DFT results

At the HSE06 level, Sn<sub>3</sub>PO<sub>4</sub>F<sub>3</sub> (R3) shows a computed largest energy gap near the Fermi level of 4.922 eV and a computed energy of the lowest unoccupied state relative to the highest occupied state of 4.922 eV. Experimentally, it has a band gap of 4.31 eV (powder, 295 K, diffuse reflectance).
At the PBEsol level, Ta<sub>Lu</sub> in scheelite lutetium orthovanadate (1 in every 4 substituted) shows a substitution energy E<sub>sub</sub> of 3.25 eV.
According to PBEsol, V<sub>H</sub><sup>0</sup> (6-fold site) in a sheet of LaH<sub>2</sub>Cl (72-atom supercell) has a net spin magnetization integrated over the cell of 1 μ_B and a largest local magnetic moment (spin contribution) of 0.058 μ_B.
At the r2SCAN level, O<sub>i</sub><sup>0</sup> in Ti<sub>5</sub>Ge<sub>3</sub>N (P6<sub>3</sub>/mcm) (36-atom supercell) shows a maximum host-atom displacement of 2.110 angstrom.